Calculated properties

| Crystal | Symmetry | Case | Method | Volume [A^3/atom] | experiment |
|---|---|---|---|---|---|
| AgGaTe2 | I-42d | -1.5% biaxial strain in the (110) plane | DFT-HSE06 | 30 | unstrained AgGaTe2 (I-42d): volume 29.51 Å³/atom (diffraction) |
| Cu2HgSnSSe3 | Cm | - | DFT (LDA) | 23 | - |
| LiSn2I5 | C2 | +2% uniaxial strain along [100] | AM05 | 40 | - |
| LuTaO$_{4}$ | P2/c, no. 13 | +1.6% axial strain in the [010] direction | DFT-r2SCAN | 12 | unstrained LuTaO4 (P2/c): volume 11.92 Å³/atom (diffraction) |
| Zr$_{2}$V$_{2}$W$_{3}$ | R-3m, no. 166 | - | DFT-HSE06 | 17 | - |
| cubic ScN | - | ε$_{biax}$ = -1.5% in the (110) plane | PET-OMat-S (machine-learned potential) | 11 | unstrained ScN (Fm-3m): volume 10.94 Å³/atom (diffraction) |
| InAl$_{3}$PSb$_{3}$ | R3m, no. 160 | - | DFT-r2SCAN | 28 | - |
| In$_{2}$AlSb$_{3}$ | C222$_{1}$, no. 20 | - | DFT-PBEsol | 33 | - |
| Sc$_{4}$Pt$_{4}$Bi$_{3}$Sb | P-43m, no. 215 | - | DFT-r2SCAN | 22 | - |
| In$_{2}$Ga$_{2}$PSbAsN | Pm, no. 6 | - | DFT-PBEsol | 22 | - |
| Ca4Au | Pm-3m | - | PET-OMat-S (machine-learned potential) | 39 | - |
| PtIr | Pmmn, no. 59 | - | PET-OMAD-S (machine-learned potential) | 15 | - |
| HfZrTa2N4 | Pmm2 | - | r2SCAN+rVV10 | 11 | - |
| beta-TeO$_{3}$ | - | ε$_{biax}$ = +0.8% in the (10-10) plane | rMS-RPBEl | 12 | unstrained TeO3 (R-3c): volume 11.27 Å³/atom (diffraction) |
| wurtzite SiC | - | -1.6% axial strain in the [1-100] direction | DFT-r2SCAN | 10 | unstrained SiC (P63mc): volume 10.34 Å³/atom (diffraction) |
| Ti2NbAl5 | Pmm2 | - | MACE-MPA-0 (machine-learned potential) | 16 | - |
| SrCaZnN$_{2}$ | I4mm, no. 107 | - | DFT-HSE06 | 18 | - |
| TaNbCrRu | P4mm, no. 99 | - | DFT-PBEsol | 15 | - |
| Hf$_{3}$S$_{3}$Se$_{2}$Te | P3m1, no. 156 | - | rVV10 | 25 | - |
| Sc$_{2}$AlN$_{3}$ | P2$_{1}$/m, no. 11 | - | PET-OMAD-S (machine-learned potential) | 10 | - |
| LiHfIrGe | F-43m, no. 216 | - | DFT-PBEsol | 15 | - |
| zincblende AlAs | - | - | PET-OMat-S+D3(BJ) (machine-learned potential) | 23 | volume 22.67 Å³/atom (diffraction) |
| SnCdSe$_{2}$ | Pmmn, no. 59 | - | optPBE-vdW | 30 | - |
| ordered Ga$_{0.25}$Al$_{0.75}$N | Cm, no. 8 | - | PET-OMAD-S (machine-learned potential) | 11 | - |
| Y$_{2}$Pt$_{2}$Au | Immm, no. 71 | - | DFT-r2SCAN | 21 | - |
| CaMn$_{2}$P$_{2}$ | P-3m1, no. 164 | +0.75% axial strain in the [0001] direction | DFT-PBEsol | 16 | - |
| La4Zn4Ge2InSn | Imm2 | - | DFT-r2SCAN | 25 | - |
| LuGa$_{2}$N$_{3}$ | Imm2, no. 44 | - | DFT-HSE06 | 13 | - |
| Ga$_{3}$AlAsSb$_{3}$ | Pmm2, no. 25 | - | AM05 | 27 | - |
| AgCuAsO$_{4}$ | I-4, no. 82 | - | DFT-PBEsol | 13 | - |
| HfTaW2Si2 | Fmm2 | - | PET-OMat-S (machine-learned potential) | 16 | - |
| MnNi$_{3}$ | R-3m, no. 166 | - | DFT-PBEsol | 11 | MnNi3 (Pm-3m): volume 11.60 Å³/atom (diffraction) |